DFT results

δ-Ni2Al3
functional: GGA-PBE
volume per atom: 13.9 Å³/atom

ZrI3 (P63/mcm)
functional: r²SCAN+D3
volume per atom: 38.3 Å³/atom
observed: volume = 37.78 Å³/atom (diffraction)

NaCaGaH6 (Pc), treated as non-magnetic
functional: r²SCAN
density ρ: 2.26 g cm⁻³
cohesive energy Ec: 2.46 eV per atom

Cs2VP2 (Ibam)
functional: HSE
volume per atom: 34.2 Å³/atom

RbAl(SO4)2 (P-3)
functional: HSE
computed bandgap energy: 7.98 eV

Na2PtAs2 (Cmcm)
functional: r²SCAN
formation enthalpy: -0.53 eV per atom

LiCd2AlS4 (I-4)
functional: DD-RSH-CAM with spin-orbit coupling
computed smallest vertical gap relative to the band gap Eg, both from DD-RSH-CAM: 0.00 eV

MgZn2P2 (P42/nmc)
functional: r²SCAN+rVV10
formation enthalpy: -0.42 eV per atom

KLiSi2O5 (P21)
functional: r²SCAN+rVV10
density ρ: 2.63 g cm⁻³
decomposition energy ΔEd (compound minus competing phases): -8 meV atom⁻¹
cohesive energy Ec: 5.77 eV per atom

LaLuAl2O6 (R32)
functional: r²SCAN
formation enthalpy: -3.56 eV per atom

CsInBr4 (Ama2)
functional: r²SCAN+rVV10
magnetic moment: 0.00 Bohr magnetons per atom

Sr2LuTaO6 (I4/m)
functional: r²SCANh
volume per atom: 13.7 Å³/atom

Li2Ti3Al5 (P4/mmm)
functional: r²SCAN
volume per atom: 15.5 Å³/atom

WFeB (Pnma), double counting: fixed, kelvin: 600
functional: PBEsol+DMFT at 600 K with a fixed double counting
relative DMFT spectral weight of the magnetic ions at the poorer gap edge (taken as 0 for no gap or a gap set by a wide band): 0.0 %

NaAuF6 (R-3)
functional: r²SCAN
magnetic moment: 0.00 Bohr magnetons per atom

TlFe3Te3 (P63/m)
functional: r²SCAN+rVV10
formation enthalpy: -0.11 eV per atom